Calculated properties

| Formula | Space group | Theory | Result | experiment |
|---|---|---|---|---|
| O3-lithium cobaltate | - | revPBE | K_0 138 GPa | bulk modulus = 141 GPa (layered rhombohedral (O3), powder, 300 K, high-pressure synchrotron XRD) |
| orthorhombic CuSe₃Br | #53 | MS2 | K_0 19 GPa | - |
| cubic boron antimonide | - | r2SCAN0 | E_f 0.26 eV per atom | - |
| monoclinic lead(II) chromate | #14 | HSEsol | modulus of elasticity in shear (isotropic) 21.5 GPa; tensile modulus (isotropic) 55.7 GPa; ν (polycrystalline) 0.293; elastic modulus C11 106 GPa; elastic modulus C12 16.7 GPa; elastic modulus C13 29.5 GPa | - |